Calculated properties

[mBEEF] tetragonal NaPrO₂ (space group I4₁/amd, tetragonal): largest local magnetic moment (spin contribution) = 1.905 μB
[r²SCAN+rVV10] (101̄0) trigonal Rb₂LiCrI₆ surface (space group P3̄m1, trigonal), thickness t = 20.5 Å: largest local magnetic moment (spin contribution) = 3.178 μB
[r²SCAN+rVV10] BaV3O8 (space group P21/m): largest local magnetic moment (spin contribution) = 0.701 μB
[PBEsol] MgCrF6 (space group P312), (11-20) surface, 4.8 Å film: largest local magnetic moment (spin contribution) = 1.610 μB
[r²SCAN+rVV10] hexagonal MnS₂ (space group P6₃mc, hexagonal), atomically thin sheet, 1 monolayer: largest local magnetic moment (spin contribution) = 3.151 μB
[HSE06] (110) tetragonal YZrCo₂ surface (space group P4/mmm, tetragonal), thickness t = 4.5 Å (remark: doubtful: the result may have an error that comes from the set-up or the analysis): largest local magnetic moment (spin contribution) = 1.640 μB
[HISS] double perovskite MgLa₂IrO₆: largest local magnetic moment (spin contribution) = 0.627 μB [observed: ordered moment 0.6 μB (for Ir, new refinement of earlier neutron powder data)]
[DD-PBE0] monoclinic Ga₆AlP₃As₄ (space group Cm, monoclinic), V_As× (site 1 of 4), cell size N_atoms = 42: largest local magnetic moment (spin contribution) = 0.127 μB